With optB88-vdW, we obtain for a sheet of W2Mo2S5Se3 (+3.6% uniaxial strain in its plane, at right angles to a shortest lattice vector) a harmonic mean of the directional hole effective masses of 2.098 m₀, a strain-induced change in total energy of 14.18 meV/atom and a uniaxial stress as force per unit width (positive for tension) of 4.021 N/m.
Calculations on Pd2AuAg [C2/m] (at 15 GPa) with vdW-DF-cx yield a D(EF) of 0.499 states/eV per atom and an average vF of 5.914 10⁵ m/s.
With PBEsol, we obtain for BaSrTi2O6 [Fm-3m] (+0.5% biaxial strain in the (001) plane) a theoretical minimum direct energy gap of 1.770 eV. Measurements on BaSrTi2O6 (alloy, Pm-3m) find a smallest direct gap of 3.96 eV (film, optical transmittance).
With PBEsol, we obtain for Li4CaSe2I2 [P4/mmm] (remark: without LO-TO splitting) a maximum zone-center phonon frequency (no LO-TO splitting) of 438 cm-1.
Calculations on ScNbGa2 [P4/mmm] with PBE yield a volume per atom of 18 Å³/atom.
Calculations on HgTaO3 [Pm-3m] with PBE yield a lowest Γ-point phonon frequency excluding acoustic modes (imaginary reported as negative) of -110.5 cm-1.
With MACE-MPA-0 (machine-learned potential), we obtain for Ti3PtPd2Ge3 [Amm2] a lowest Γ-point phonon frequency excluding acoustic modes (imaginary reported as negative) of 68.55 cm-1.
Calculations on NbMo [Cmmm] with PBEsol (remark: without LO-TO splitting) yield a maximum zone-center phonon frequency (no LO-TO splitting) of 249 cm-1.